DFT results

ZnCd2Mn3Te6 in P312 / DFT (LDA) (remark: not the ground state) / magnetization M: 1.13 Bohr magnetons per atom
LiFeAs in No. 129, (100) facet, 5.7-Å-thick slab / DFT-PBE / magnetization M: 0.54 Bohr magnetons per atom
RuCoPtNi in No. 99, (110) facet, 3.7-Å-thick slab / DFT-r2SCAN (remark: doubtful) / magnetization M: 1.06 Bohr magnetons per atom
PdNi in No. 187, (11-20) facet, 6.8-Å-thick slab / DFT-PBE / magnetization M: 0.54 Bohr magnetons per atom
Co2B in I4/mcm, (101) surface, 8.1 Å film / revPBE / magnetization M: 0.74 Bohr magnetons per atom
CoNiSi2 in No. 25, (110) facet, 6.5-Å-thick slab / r2SCAN+rVV10 / magnetization M: 0.16 Bohr magnetons per atom
LiMnAs in P4/nmm, (100) surface, 7.6 Å film / DFT-r2SCAN (remark: not the ground state) / magnetization M: 1.15 Bohr magnetons per atom
Pd2Ni3, thin (100)-oriented layer, thickness ≈ 7 Å, indexed as {211} in the underlying cubic cell, Pt substituted for the outermost Pd / DFT-PBE / magnetization M: 0.59 Bohr magnetons per atom
CoAs in Pnma / DFT (LDA) / magnetization M: 0.05 Bohr magnetons per atom
CoAg in R-3m / WC / magnetization M: 0.87 Bohr magnetons per atom
ZrFe6SiGe5 in No. 187 / DFT-PBEsol / magnetization M: 0.61 Bohr magnetons per atom
CsMn2P2 in No. 139, (101) facet, 10.9-Å-thick slab / DFT (LDA) / magnetization M: 0.83 Bohr magnetons per atom
rock-salt TbSe in Fm-3m / DFT (LDA) / magnetization M: 3.19 Bohr magnetons per atom
CuCrSe2 in No. 160 / DFT-r2SCAN / magnetization M: 0.75 Bohr magnetons per atom
MnFeTe2 in No. 164, (11-20) facet, 8.3-Å-thick slab / RPBE / magnetization M: 1.71 Bohr magnetons per atom
Ni3In in Pm-3m, (111) surface, 8.6 Å film / RPBE / magnetization M: 0.23 Bohr magnetons per atom
CrSn2, thin (0001)-oriented layer, ≈7 Å thick, Cr → W substitution at the outermost Cr sites / DFT-PBEsol / magnetization M: 0.48 Bohr magnetons per atom
alpha-Sr2VO4 in I4/mmm, (001) surface, 12.6 Å film / DFT-PBEsol / magnetization M: 0.10 Bohr magnetons per atom
FeTeO4F in C2/c / DFT-PBEsol (remark: not the ground state) / magnetization M: 0.71 Bohr magnetons per atom
RuFe in No. 221, (110) facet, 6.3-Å-thick slab / DFT-PBE / magnetization M: 1.58 Bohr magnetons per atom
ordered CoI0.5Cl1.5, two-dimensional (2D) nanosheet / DFT-PBE / magnetization M: 0.98 Bohr magnetons per atom
CoPd3 in Pm-3m / DFT-PBE / magnetization M: 0.79 Bohr magnetons per atom [experiment: CoPd3 (alloy, Fm-3m): saturation moment per atom = 0.85 μB (magnetic induction)]
ilmenite CoTiO3, (0001) facet, 4.7-Å-thick slab / DFT-PBE / magnetization M: 0.60 Bohr magnetons per atom
rutile VO2 / DFT-PBE / magnetization M: 0.33 Bohr magnetons per atom
CrFeCoZn in No. 216, (110) facet, 4.1-Å-thick slab / DFT (LDA) / magnetization M: 1.54 Bohr magnetons per atom
NdNi2Si2 in No. 139 / PW91 / magnetization M: 0.68 Bohr magnetons per atom
TiHf2NbO8 in No. 47 / DFT-PBE (remark: doubtful: the run may have ended in a false, metastable or unconverged electronic or spin state) / magnetization M: 0.00 Bohr magnetons per atom
NaGdSSe in No. 160 / DFT-PBEsol / magnetization M: 1.75 Bohr magnetons per atom
trirutile CoTa2O6, (001) facet, 9.0-Å-thick slab / DFT-HSE06 / magnetization M: 0.33 Bohr magnetons per atom
Co in No. 225, (110) facet, 6.2-Å-thick slab / DFT (LDA) / magnetization M: 1.67 Bohr magnetons per atom
MgCoO2 in No. 31, (100) facet, 4.9-Å-thick slab / PBE+U (remark: not the ground state) / magnetization M: 0.75 Bohr magnetons per atom
B20 MnSi in No. 198, (001) facet, 9.0-Å-thick slab / DFT-PBEsol / magnetization M: 0.76 Bohr magnetons per atom